Computed values

Crystal; Symmetry; System; measured; Theory; Remark; Result
Ag8CrO6; P63cm; -; -; PBE+U; -; "lattice constant a 5.604 Å; lattice constant c 17.07 Å"
Ba2TiSnO6; P4/mmm; +3% biaxial strain in the (001) plane, other dimensions held; -; DFT (PBEsol); doubtful; "hole mass (harmonic mean over directions) 1.099 m_e; energy relative to the unstrained cell 25.49 meV/atom"
WTiV2O8; Cmmm; -; -; DFT (PBE); -; net moment 0.28 μB per atom
LaFe4P12; Im-3; +1% biaxial strain in the (001) plane; -; MACE-MPA-0 (machine-learned potential); -; "energy relative to the unstrained cell 3.404 meV/atom; mean in-plane stress, positive in tension 3.786 GPa"
vacancy-ordered double perovskite Cs2SnCl6; -; -; -; DFT (PBEsol); -; lowest optical phonon at the zone centre (negative if imaginary) 46.28 cm⁻¹
Na4SiCS6; C2; -; -; DFT (PBEsol); -; mean electron mass 0.86 electron masses
CsCl-type RuAl; -; -; bulk modulus 208 GPa; DFT (PBE); -; bulk modulus 200 GPa
face-centered cubic Pd; -; -; volume 14.75 Å³/atom (diffraction); r2SCAN meta-GGA; -; volume 15.0 Å³ per atom
W3MoSe8; -; isolated sheet; -; PW91; -; calculated band gap 1.47 eV
LiAuReCl6; R3; -; -; rev-vdW-DF2; -; net moment 0.33 μB per atom
Pb4S3Se; Imm2; -; -; DFT-LDA; -; calculated smallest direct gap 0.861 eV
half-Heusler ScPdSb; F-43m; biaxially strained by +1.5% in the (110) plane; -; SevenNet-l3i5+D3(BJ) (machine-learned potential); -; "energy relative to the unstrained cell 3.973 meV/atom; mean in-plane stress, positive in tension 1.990 GPa"
Nb2S3Se; P3m1; -; -; PBE+D3(BJ); -; volume 19.3 Å³ per atom
Si7C3; R3m; biaxially strained by -0.75% in the (0001) plane; -; DFT (PBE); -; "lattice constant c 44.28 Å; density 2.894 g/cm³; mean distance to the nearest neighbour 1.986 Å; shortest distance from C to its first shell of neighbours 1.895 Å; longest distance from C to its first shell of neighbours 1.961 Å; strain normal to the (0001) plane 0.430 %"
CdZnSn2O6; R3; -2.4% biaxial strain in the (0001) plane; -; DFT (PBE); -; strain normal to the (0001) plane 2.305 %
BiSe; P21/c; -; BiSe (P-3m1): formation enthalpy -44 kJ/mol, or -0.228 eV/atom (298.15 K, solution calorimetry); PBE+D3(BJ); -; energy of formation -0.19 eV per atom